| crystal | space group | case | theory | remark | calculated band-gap energy [eV] | observed |
|---|---|---|---|---|---|---|
| Ni₂Ir₅Fe₂ | - | (001)-oriented film, about 11 Å thick (on the ordered crystal's own axes), with Mn for the outermost Fe | PBEsol+DMFT | - | 0.00 | - |
| Li5ReN4 | Pmmn | - | DFT-LDA | - | 2.86 | - |
| Al₂CuAg₂ (101̄1) | No. 166 | 7.4 Å film | DFT-LDA | - | 0.00 | - |
| MnAu2Sn6 | Immm | - | optB88-vdW | - | 0.00 | - |
| CsBrF6 | R-3 | - | evGW0@PBEsol | - | 7.75 | - |
| SrPt2ZnGe | - | (100) film, about 9 Å thick (on the ordered crystal's own axes), with Ni for the outermost Pt | HSE06 hybrid DFT | - | 0.00 | - |
| FrScSe2 | P63/mmc | (11-20) surface, 10.0 Å film | N12-SX | - | 2.37 | - |
| titanium orthosilicate | No. 65 | - | HSE06 hybrid DFT | - | 2.66 | - |
| Bi2Te2S | C2/m | - | r2SCAN+D3(BJ) | - | 0.59 | Bi2Te2S (R-3m): band gap = 0.22 eV (polycrystal, from the Seebeck coefficient against temperature) |
| HfTaMn2 | P4/mmm | (110) surface, 8.7 Å film | r2SCAN meta-GGA | - | 0.00 | - |
| Ag2Cr2TiSe6 | P-31m | - | PBEsol+DMFT | - | 0.00 | - |
| Co₅RuTa₂ | No. 65 | - | r2SCAN+rVV10 | - | 0.00 | - |
| Al₂Zr₃ (100) | No. 136 | 15.2 Å film | r2SCAN meta-GGA | - | 0.00 | bulk Al2Zr3 (P42/mnm): band gap = 0 eV (metallic, no gap) |
| InAl₄P₂Sb₃ | No. 44 | - | HSE06 hybrid DFT | - | 1.40 | - |
| calcium nitride chloride (112̄0) | No. 194 | 7.2 Å film | HISS | - | 2.44 | - |
| Fe6Co2PdPtNi2 | Cm | - | AM05 | - | 0.00 | - |
| Ga₄La₉ (101) | No. 87 | 9.3 Å film | r2SCAN+D3(BJ)+SOC | - | 0.00 | - |
| MnSc₂MgO₆ | No. 148 | - | HSEsol | - | 4.08 | - |
| Ni₄Pd₃Pt (100) | No. 139 | 7.5 Å film | DFT (PBEsol) | - | 0.00 | - |
| Al₃CoRu₂ (100) | No. 129 | 8.3 Å film | r2SCAN meta-GGA | - | 0.00 | - |
| B19 RhMo (001) | - | 4.8 Å film | HISS | - | 0.00 | bulk RhMo (phase not stated): band gap = 0 eV (a metal, no gap) |
| cadmium cyanamide | No. 12 | - | B1WC | - | 3.56 | - |
| hexagonal sodium carbonate | - | - | HSE06 hybrid DFT | - | 4.99 | - |
| Sr2MgAg | P4/mmm | (110) surface, 8.3 Å film | HSE03+SOC | - | 0.00 | - |
| Ba2Au6AgZn | C2/m | (010) surface, 10.3 Å film | HSE12s | - | 0.00 | - |
| ordered Sr₀.₅Ca₀.₅Ag₃ | No. 25 | - | DFT (PBEsol) | - | 0.00 | - |
| In3Ga2As4Sb | Cm | (010) surface, 6.4 Å film | HSE06 hybrid DFT | - | 0.89 | - |
| Pt₅Rh₄ | No. 139 | - | HSE06 hybrid DFT | - | 0.00 | - |
| Ag2ZnGeS4 | Pmn21 | (110) surface, 10.2 Å film | HSE03 | - | 2.36 | bulk Ag2ZnGeS4 (phase not stated): band gap = 2.5 eV (powder) |
| SnTi₂ZrSe₈ | No. 10 | two-dimensional (2D) nanosheet, 1 layer | r2SCAN+D3(BJ) | doubtful: the gap is so narrow that the bands may be crossed or inverted | 0.08 | - |
| Co₂SrGeN | No. 63 | - | HSE06 hybrid DFT | - | 0.00 | - |
| H₃SeBr | No. 160 | - | DD-r2SCANH | - | 6.12 | - |